Computed values

Task: estimate the GGA-PBEsol result for Cd2SSe in I212121 (+2% biaxial strain in the (001) plane, other dimensions held).
Answer: calculated electronic band gap 0.58 eV

Q: What does revPBE give for RhRu in No. 156 (on the lattice of RuCo)?
A: The calculated electronic band gap is 0.00 eV.

Task: estimate the LDA (VWN) result for Ni2Ru3 in No. 164.
Answer: calculated electronic band gap 0.00 eV

Q: What does GGA-PBEsol give for NiCoFe2 in No. 123 (-2% biaxial strain in the (001) plane)?
A: The calculated electronic band gap is 0.00 eV.

Q: What does LAK give for Au5Sb in No. 155 (+1.6% biaxial strain in the (0001) plane, other dimensions held)?
A: The calculated electronic band gap is 0.00 eV.

Q: What does HSE06@PBE give for GaNaSi2O6 clinopyroxene (+1.5% uniaxial strain along [100])?
A: The calculated electronic band gap is 5.87 eV.

Task: estimate the GW (G0W0 from LDA) result for B1 AlN (-1% biaxial strain in the (001) plane).
Answer: calculated electronic band gap 5.82 eV
Experimentally, unstrained AlN (hexagonal) has a band gap of 6.2 eV (300 K, direct).

Q: What does GGA-PBE give for ordered Mg0.125Zn0.875O in No. 160 (-1% biaxial strain in the (10-10) plane)?
A: The calculated electronic band gap is 0.78 eV.

Task: estimate the GFN1-xTB (tight binding) result for rutile TiO2 in P42/mnm (-3% biaxial strain in the (001) plane, other dimensions held).
Answer: calculated electronic band gap 1.43 eV
As measured, unstrained TiO2 (rutile, P42/mnm) has a band gap of 3.05 eV.

Q: What does PBE0@PBE give for ordered Ge0.5Si0.5O2 in No. 5?
A: The calculated electronic band gap is 7.04 eV.

Q: What does PBE+D4 give for beta-GaS in No. 194 (started as P63/mmc)?
A: The calculated electronic band gap is 1.48 eV.
In experiments on GaS (P63/mmc), the band gap is 2.5 eV.

Task: estimate the optB88-vdW result for hcp Au.
Answer: calculated electronic band gap 0.00 eV
In experiments on Au (phase not stated), the band gap is 0 eV (a metal, no gap).

Task: estimate the HSE06@PBE result for CdK2Se2O6 in No. 166 (+0.5% biaxial strain in the (0001) plane).
Answer: calculated electronic band gap 4.98 eV
Experimentally, unstrained CdK2Se2O6 (R-3m) has a band gap of 4.77 eV (powder, UV-vis diffuse reflectance).

Task: estimate the WC result for PdNi in No. 221.
Answer: calculated electronic band gap 0.00 eV

Task: estimate the rSCAN result for NbOTe in No. 31 (at 20 GPa).
Answer: calculated electronic band gap 0.00 eV

Task: estimate the MS2 result for Bi2Te3 in No. 166 (+1.5% biaxial strain in the (0001) plane).
Answer: calculated electronic band gap 0.19 eV
In experiments on unstrained Bi2Te3 (R-3m), the band gap is 0.15 eV (0 K).